With r2SCAN+rVV10, we obtain for Pb in place of Ba at the 180° domain wall on (100) in tetragonal BaTiO3 (with a and b clamped to SrTiO3, charge 0, defect at (0, 0, 0) of the non-polar parent's cell, one defect per 65 Å² of wall) a shortest bond length of Pb at its most favorable position at the domain wall of 2.56 angstrom, an AIM charge of Pb (Bader partitioning) at its optimal site at the domain wall of 1.42 e, a distance from Pb to its nearest bonded neighbor in the preferred domain of 2.56 angstrom and a Bader charge on Pb in the energetically favoured domain of 1.42 e. Calculations on one Ni atom filling a monovacancy 2.3 Å beneath the Ru(101̄1) surface with BEEF-vdW on rescaled rev-vdW-DF2 geometries (remark: the same calculation in rev-vdW-DF2 missed its lab check on pure metals) yield a substitutional incorporation energy of Ni from its ferromagnetic elemental solid, with the displaced Ru placed in solid Ru of 0.53 eV and an energy of segregation from the corresponding site 4.4 Å deep to this site (negative if favorable) of 0.16 eV. With r2SCAN+rVV10, we obtain for layered hexagonal (held flat) ZnO with Cd on 8.33% of the cation sites (clamped to the wurtzite phase's (0001) plane at +1% biaxial strain, one quasi-random Zn44Cd4O48 cell) a cell volume normalised by the number of cation sites of 22.44 Å³, a unit-cell c/a ratio of 1.456 and a σ∥ (mean in-plane stress, tensile positive) of -15.6 GPa. With r2SCAN+rVV10, we obtain for the band of the symmetric W-C stretch of C bonded to O, Ru and three W (mixed with the Ru-C stretch of C bonded to O, Ru and three W; one mode per cell) at the reacting site after the step Ru(dmbd)(CO)3 → Ru(dmbd)(CO)2* + CO* (dmbd = 2,3-dimethylbutadiene) on adsorbate-free W(110) (A_cell = 1.1 nm²) (remark: such values missed their lab check in r2SCAN+rVV10; the product may have lower forms) an ω_harm of 613 cm-1 and a harmonic frequency of the deuterated isotopologue (D replacing H) of 611 cm-1. With HSE06 on r2SCAN+rVV10 geometries, we obtain for GaN in the flat-layer P6_3/mmc-type hexagonal structure (planarity imposed), with Be on 4.17% and Ti on 4.17% of cation sites (fully relaxed Ga₄₄Be₂Ti₂N₄₈ supercell, one special quasi-random structure) (remark: this method missed its lab check) a theoretical band gap Eg (counting any defect levels) of 2.9 eV. Calculations on vacant O site in amorphous In–W oxide (In:W = 5:1) (over 23 sampled electron-trap-capable sites, EC − EF = 0 eV) with HSE06 (remark: a learned potential made the glass; not checked against measurements; single trapped electrons weren't searched, and may be lower in hybrids) yield a site fraction with stable q = +2 of 57 % and a site fraction with stable q = 0 of 43 %. With r2SCAN+rVV10, we obtain for one N2 molecule in InGaZnO₄ glass (site of lowest insertion energy in one supercell, nearest atom of the unperturbed glass 2.47 Å from its center, tightest contact N–Zn 2.47 Å) (remark: not checked against measurements; a learned potential made the glass) a binding energy of the dissolved species in the host (free gas as zero, negative if bound) of 0.39 eV and a zero-point energy correction to the solution energy of 0.06 eV. Calculations on wurtzite Al₀.₇₅Sc₀.₂₅N alloyed with Mg and Zr at 4.17% and 4.17% of the cation sites, respectively (zero stress, single Al₃₂Sc₁₂Zr₂Mg₂N₄₈ SQS, homogeneous polarization switching via the nonpolar h-BN-like phase) with r2SCAN+rVV10 yield a saddle-point volume per cation site of 22.00 Å³, a c/a (TS) of 1.293 and a theoretical band gap Eg (at the transition state) of 2.2 eV. With RPBE, we obtain for interstitial H at the metastable form of the coincidence interface of Si-terminated NiSi2(111) with O-terminated α-quartz SiO2(0001) (1 solute per 0.88 nm², 7:4 surface unit cell match, twist angle 19.1°, SiO₂ strain 2.4% and 2.4%) (remark: the same calculation in r2SCAN missed its lab check; an idealized interface, with no sites tried inside the SiO2; the partner has distorted; the clean interface may be only metastable; may depend strongly on the coverage; the conductor would break within itself first; the fracture surfaces are metastable; the bare oxygen-rich face may have a lower form) a Rice-Wang embrittlement energy per solute atom, signed negative for embrittlers and positive for cohesion enhancers, solute ending up on the NiSi₂ fracture surface of -0.46 eV. With G0W0@ωB97X-D3(BJ)//ωB97X-D3(BJ), we obtain for gaseous GaCl2(OH2) (name: aquadichlorogallium) (remark: not checked against measurements) an ionization energy of occupied level 13, counted from the highest, degenerate levels grouped of 20.8 eV, an ionization energy of occupied level 14, counted from the highest, degenerate levels grouped of 24.4 eV, an ionization energy of occupied level 15, counted from the highest, degenerate levels grouped of 24.8 eV, an ionization energy of occupied level 16, counted from the highest, degenerate levels grouped of 27.1 eV, an ionization energy of occupied level 17, counted from the highest, degenerate levels grouped of 27.1 eV and an ionization energy of occupied level 18, counted from the highest, degenerate levels grouped of 34.4 eV. Calculations on Ru on Ti's site in tetragonal SrTiO3 in I4/mcm (net spin 2 μB at charge +2 and 3 μB at charge +1) with DD-r2SCAN (remark: depends on the cell's size; the host itself traps this carrier about as well; may include a distortion of the host itself) yield a (+2/+1) double donor level above the valence band of 0.50 eV and a (+2/+1) double donor level below the conduction band of 3.26 eV. With PBEsol on r2SCAN+rVV10 geometries, we obtain for a free-standing (111) film of 6 cation layers cut from polar orthorhombic (Pca21) ZrO2 (polar axis c, with 1 × (OH⁻ added on the positive face and H⁺ added on the negative face), doped with 1 Ti for Zr per 46 Å² cell, dopants in the outermost cation layer at the polarization's negative face) (remark: not checked against measurements) a solution energy relative to rutile TiO₂ and monoclinic ZrO₂ of 0.160 eV per Ti. Calculations on the gas-phase ligand exchange Rh(EtCp)(chd) + Al(CH3)3 → Rh(CH3)(chd) + Al(EtCp)(CH3)2 (chd: 1,3-cyclohexadiene) with ωB97X-D3(BJ) yield a relative entropy ΔS of the singlet TS in step 1 of 2 at 298 K and 1 bar (separated reactants as zero) of -204.8 J/(mol K) and a ZPE contribution to ΔH‡ referenced to infinitely separated reactants (singlet channel, step 1 of 2) of 5.1 kJ mol⁻¹. Calculations on the TS for the homogeneous vapor-phase exchange of ligands that converts InH₂F and SiH₄ into InH₃ and SiH₃F (on the singlet surface) with ωB97X-D3(BJ) yield a breaking In–F bond length of 2.19 angstrom, a bond order (Mayer) of the In–F bond undergoing cleavage of 0.29, a breaking Si–H bond length of 1.70 angstrom, a bond order (Mayer) of the Si–H bond undergoing cleavage of 0.53, a r_In–H (forming bond) of 1.87 angstrom and a Mayer bond order (MBO) of the In–H bond being formed of 0.43. With optB86b-vdW on r2SCAN geometries, we obtain for Nb migration by the vacancy mechanism in TiSi2 in Cmcm (on Ti's site, paired with a vacancy of Ti, axes a < c < b, rich limits set by the pure elements or spontaneous vacancies, ignoring other compounds) (remark: the same calculation in r2SCAN missed its lab check; an upper bound; diffusion in real samples may be far faster) an activation energy of diffusion with equilibrium vacancies, Ti-rich of 7.98 eV and an activation energy of diffusion with equilibrium vacancies, Si-rich of 6.28 eV. With RPBE on r2SCAN geometries, we obtain for an iron atom occupying a carbon lattice site (Fe_{C}) in Mo₂C in Pbcn, orthorhombic (rich limits from the elemental reference phases or the onset of spontaneous vacancy formation, neglecting secondary compound phases) (remark: not checked against measurements) a solution energy of Fe under Mo-rich conditions, relative to bulk Fe of 3.39 eV and a solution energy of Fe under C-rich conditions, relative to bulk Fe of 3.94 eV. With rev-vdW-DF2//r2SCAN+rVV10, we obtain for the reaction O-H* + O-ZnMe* → (O)2Zn* + CH4 (later ligand exchange; following O-H* + ZnMe2 → O-ZnMe* + CH4; the grafted Zn is bonded to one O and one OH of the surface) on hydroxylated wurtzite ZnO(0001), with 5.6 bridging OH per nm² (1.08 nm² cell) (remark: r2SCAN+rVV10 missed its lab check on barriers; may be largely strain; the polar slab has an unscreened field) a barrier height ΔE‡ of 1.47 eV and a reverse barrier from the adsorbed products of 0.66 eV. Calculations on Rh₂Si in Pnma, orthorhombic (isotypic with Co₂Si, axes chosen so that b < a < c) with r2SCAN yield a unit-cell edge length a of 5.464 angstrom, a cell parameter along the b axis of 3.922 angstrom and a unit-cell parameter c of 7.359 angstrom. Measurements on Rh2Si (Pnma) find a = 5.41, b = 3.93, c = 7.38 Å (X-ray diffraction, on the paper's own axes). With PBE0-D3(BJ) on r2SCAN+rVV10 geometries, we obtain for the reaction Mg-O + HF → Mg-F + H-O of one molecule with one Mg-O bond in MgAl₂O₄ glass (one scissile bond of 2.01 Å picked for a low-energy TS, attacked Mg centre bearing 5 O, departing O bearing 2 Al and 1 Mg at 98° and 151° to the scissile bond) (remark: barely checked against measurements; a learned potential made the glass; other bonds change too; probably about 0.2 eV too low, to judge by coupled cluster on molecules; the search is unsure in glasses with a metal; includes the molecule's move from another atom, where it may react more easily; the attacked bond doesn't fully break) an activation barrier ΔE‡ referenced to the molecule's most stable precursor state at the bond of 0.12 eV. With ωB97X-D3(BJ), we obtain for the transition state of the gas-phase abstraction Ir(EtCp)(CO)2 + CH3 → Ir(cyclo[C(CHCH3)CHCHCHCH])(CO)2 + CH4 (on the doublet potential energy surface) a breaking C–H bond length of 1.28 angstrom, a bond order (Mayer) of the C–H bond undergoing cleavage of 0.55, a r_C–H (forming bond) of 1.42 angstrom and a Mayer bond order (MBO) of the C–H bond being formed of 0.49. Calculations on gaseous Te(iPr)F (name: fluoro(isopropyl)tellurium) with G0W0@ωB97X-D3(BJ)//ωB97X-D3(BJ) yield an ionization energy of occupied level 1, counted from the highest, degenerate levels grouped of 8.2 eV. With HSE06, we obtain for a vacant As site close to the coherent, pseudomorphic Al₀.₂₅Ga₀.₇₅As/GaAs(001) interface (distance from interface 1 into GaAs = 3.5 Å, 4 bonds to Ga) (remark: one site in one model; this method missed its lab check) a thermodynamic charge-state transition energy (+1/-1) from the valence band top of GaAs of 0.68 eV, a thermodynamic transition level (+1/-1), energy below the conduction band edge of GaAs of 0.57 eV, a thermodynamic charge-state transition energy (+1/-1) from the valence band top of Al₀.₂₅Ga₀.₇₅As of 0.81 eV and a thermodynamic transition level (+1/-1), energy below the conduction band edge of Al₀.₂₅Ga₀.₇₅As of 0.76 eV. With PBEsol on r2SCAN geometries, we obtain for the recoil ejection of AlF from the surface of F-modified Al(111) (10.9 F nm⁻² added to the bare surface) (0.83 nm² cell, 0 K, initial velocity along the outward normal given to the whole AlF unit, which is anchored by 4 Al-F bonds and whose Al sits 1.55 Å below the top atom) (remark: the same calculation in r2SCAN missed its lab check on differences between elements' cohesive energies) a neutral AlF removal energy at frozen geometry of 7.23 eV. With PBEsol on HSE06 geometries, we obtain for interstitial H (charge +1; 1.4 Å into the amorphous SiO2 from the interface; nearest its centre are H at 0.0 Å, O at 1.0 Å and O at 2.1 Å) in a stack of orthorhombic HfO2(100) on amorphous SiO2 (remark: atoms' shifts narrowly missed their lab check; one small model of the interface) a Si 2p ΔBE due to the defect (initial state, single atom, r = 2.9 Å from the defect centre) of 0.60 eV, a Si 2p ΔBE due to the defect (initial state, single atom, r = 3.0 Å from the defect centre) of 0.50 eV, an O 1s ΔBE due to the defect (initial state, single atom, r = 3.0 Å from the defect centre) of 0.71 eV, a Hf 4f ΔBE due to the defect (initial state, single atom, r = 3.0 Å from the defect centre) of 0.59 eV, an O 1s ΔBE due to the defect (initial state, single atom, r = 3.1 Å from the defect centre) of 0.61 eV and a defect-induced O 1s core-level binding energy shift (initial-state approximation, mean of 2 atoms at 3.2 Å from the defect centre, lower-valued of 2 groups there) of 0.25 eV.